Simulation summary

* ordered CoGe0.25Si0.75 (space group No. 4): PET-OMat-S (machine-learned potential) shear modulus (Hill average) 80.51 GPa, Young's modulus (Hill average) 209.5 GPa, Poisson's ratio (Hill average) 0.301, longitudinal speed of sound in a polycrystal 6.493 km/s, transverse speed of sound in a polycrystal 3.465 km/s, elastic Debye temperature 501.2 K
* tungsten silicide WSi2 (space group No. 181), at the lattice parameters of TaSi2: PET-OMat-S (machine-learned potential) shear modulus (Hill average) 93.96 GPa, Young's modulus (Hill average) 233.3 GPa, elastic constant C11 245.8 GPa, elastic constant C12 44.80 GPa, elastic constant C13 130.8 GPa, elastic constant C33 306.9 GPa [lab value: unstrained WSi2 (I4/mmm): shear modulus = 204 GPa, Young's modulus = 467.9 GPa]
* Ag-Al-Pb compound Ag6AlPb (space group No. 25): MACE-MPA-0 (machine-learned potential) shear modulus (Hill average) 16.66 GPa, Young's modulus (Hill average) 46.13 GPa, Poisson's ratio (Hill average) 0.384, longitudinal speed of sound in a polycrystal 3.034 km/s, transverse speed of sound in a polycrystal 1.315 km/s, elastic Debye temperature 165.8 K
* indium arsenide InAs (space group No. 205): LDA (remark: doubtful: the k-mesh, or the interpolation on it, may be too coarse) shear modulus (Hill average) 19.58 GPa, Young's modulus (Hill average) 53.05 GPa, elastic constant C11 85.29 GPa, elastic constant C12 48.71 GPa, elastic constant C44 20.49 GPa, Poisson's ratio (Hill average) 0.355 [lab value: InAs (F-43m): shear modulus = 29.5 GPa (isotropic average of measured elastic constants), Young's modulus = 76 GPa (polycrystal), Poisson's ratio = 0.3]
* NbSe2F (space group No. 123): SevenNet-l3i5 (machine-learned potential) shear modulus (Hill average) 22.84 GPa, Young's modulus (Hill average) 62.22 GPa, energy relative to the Amm2 structure 29.57 meV/atom, Poisson's ratio (Hill average) 0.362, longitudinal speed of sound in a polycrystal 4.991 km/s, transverse speed of sound in a polycrystal 2.319 km/s
* hafnium vanadium oxide HfV3O8 (space group No. 12): PET-OMat-S (machine-learned potential) shear modulus (Hill average) 107.8 GPa, Young's modulus (Hill average) 277.9 GPa
* SnTaGe2 (space group P3m1): PET-OMAD-S (machine-learned potential) shear modulus (Hill average) 6.29 GPa, Young's modulus (Hill average) 18.17 GPa, elastic constant C11 65.36 GPa, elastic constant C12 42.57 GPa, elastic constant C13 69.97 GPa, elastic constant C33 107.6 GPa
* molybdenum tungsten oxide MoWO5 (space group No. 38): PET-OMAD-S (machine-learned potential) shear modulus (Hill average) 76.32 GPa, Young's modulus (Hill average) 205.9 GPa
* antifluorite Mg2C: r2SCAN shear modulus (Hill average) 89.64 GPa, Young's modulus (Hill average) 207.2 GPa, elastic constant C11 303.6 GPa, elastic constant C12 -1.23 GPa, elastic constant C44 61.89 GPa
* Ge5C3 (space group No. 6): PET-MAD-S 1.6 (machine-learned potential) shear modulus (Hill average) 89.24 GPa, Young's modulus (Hill average) 217.6 GPa
* ordered Sc0.6In0.4N (space group No. 166): MACE-MPA-0+D3(BJ) (machine-learned potential) shear modulus (Hill average) 118.0 GPa, Young's modulus (Hill average) 293.9 GPa, elastic constant C11 391.3 GPa, elastic constant C12 126.2 GPa, elastic constant C13 94.28 GPa, elastic constant C33 326.4 GPa
* Ga3P2As (space group P3m1), on the lattice of In3P2As: PBE (remark: doubtful) shear modulus (Hill average) 29.13 GPa, Young's modulus (Hill average) 56.96 GPa, elastic constant C11 57.53 GPa, elastic constant C12 0.46 GPa, elastic constant C13 -3.48 GPa, elastic constant C33 61.49 GPa
* Ca2AuScO4 (space group P4/mmm): MACE-MPA-0 (machine-learned potential) shear modulus (Hill average) 32.55 GPa, Young's modulus (Hill average) 88.38 GPa, elastic constant C11 233.9 GPa, elastic constant C12 167.4 GPa, elastic constant C13 16.41 GPa, elastic constant C33 149.6 GPa
* Sb2S3 (space group No. 164): PET-OMat-S+D3(BJ) (machine-learned potential) shear modulus (Hill average) 16.52 GPa, Young's modulus (Hill average) 43.39 GPa, elastic constant C11 75.01 GPa, elastic constant C12 35.74 GPa, elastic constant C13 24.77 GPa, elastic constant C33 45.04 GPa
* B2 MgSc (space group No. 221): CHGNet 0.3.0 (machine-learned potential) shear modulus (Hill average) 7.21 GPa, Young's modulus (Hill average) 20.11 GPa, elastic constant C11 36.93 GPa, elastic constant C12 29.35 GPa, elastic constant C44 11.07 GPa, Poisson's ratio (Hill average) 0.395
* zinc blende CdS: PBE shear modulus (Hill average) 17.77 GPa, Young's modulus (Hill average) 48.04 GPa, energy relative to the wurtzite structure 1.19 meV/atom, Poisson's ratio (Hill average) 0.352, longitudinal speed of sound in a polycrystal 4.100 km/s [lab value: CdS (P63mc): Poisson's ratio = 0.364 (isotropic average of measured elastic constants), longitudinal speed of sound = 4.5 km/s (300 K); CdS (hexagonal, P63mc): shear modulus = 15 GPa (293 K, polycrystal average from single-crystal data), Young's modulus = 42 GPa (polycrystal, 293 K)]
* Ba3ZrHf2O9 (space group P4/mmm): MACE-MPA-0 (machine-learned potential) shear modulus (Hill average) 92.84 GPa, Young's modulus (Hill average) 232.4 GPa, Poisson's ratio (Hill average) 0.252, longitudinal speed of sound in a polycrystal 6.156 km/s, transverse speed of sound in a polycrystal 3.546 km/s, elastic Debye temperature 474.8 K
* lithium indium oxide LiInO2 (space group No. 129): SevenNet-0+D3(BJ) (machine-learned potential) shear modulus (Hill average) 35.89 GPa, Young's modulus (Hill average) 96.89 GPa, elastic constant C11 154.3 GPa, elastic constant C12 58.83 GPa, elastic constant C13 84.60 GPa, elastic constant C33 236.2 GPa
* CsKAgSbCl6 (space group No. 131): PET-OMat-S (machine-learned potential) shear modulus (Hill average) 7.20 GPa, Young's modulus (Hill average) 19.40 GPa, elastic constant C11 26.28 GPa, elastic constant C12 16.34 GPa, elastic constant C13 14.77 GPa, elastic constant C33 51.80 GPa
* AlOI (space group Pmmn): PBE+D3(BJ) shear modulus (Hill average) 31.71 GPa, Young's modulus (Hill average) 77.95 GPa, Poisson's ratio (Hill average) 0.229
* Cu2CdSiSe4 (space group No. 82): PET-OMAD-S (machine-learned potential) shear modulus (Hill average) 24.13 GPa, Young's modulus (Hill average) 64.64 GPa, elastic constant C11 87.38 GPa, elastic constant C12 55.13 GPa, elastic constant C13 57.94 GPa, elastic constant C33 86.64 GPa
* Co-Fe-Pt compound Co4FePt3 (space group No. 139): PET-OMat-S (machine-learned potential) shear modulus (Hill average) 95.29 GPa, Young's modulus (Hill average) 236.6 GPa, elastic constant C11 336.0 GPa, elastic constant C12 45.67 GPa, elastic constant C13 102.7 GPa, elastic constant C33 210.1 GPa
* NaLaTi2O6 (space group P4/mmm): SevenNet-0 (machine-learned potential) shear modulus (Hill average) 83.52 GPa, Young's modulus (Hill average) 215.8 GPa, elastic constant C11 302.1 GPa, elastic constant C12 94.47 GPa, elastic constant C13 117.6 GPa, elastic constant C33 295.0 GPa
* Mn-Fe-Pd compound Mn2Fe3Pd7 (space group No. 69): PET-OMat-S (machine-learned potential) (remark: not the ground state) shear modulus (Hill average) 52.78 GPa, Young's modulus (Hill average) 140.0 GPa, Poisson's ratio (Hill average) 0.327, longitudinal speed of sound in a polycrystal 4.594 km/s, transverse speed of sound in a polycrystal 2.330 km/s, elastic Debye temperature 318.5 K